{"compound": "rock-salt sodium fluoride", "space_group": "Fm-3m", "method": "PBE", "atomic volume [Å3/atom]": 13.0, "experimental value": "volume 12.49 Å³/atom (341 K, diffraction)"}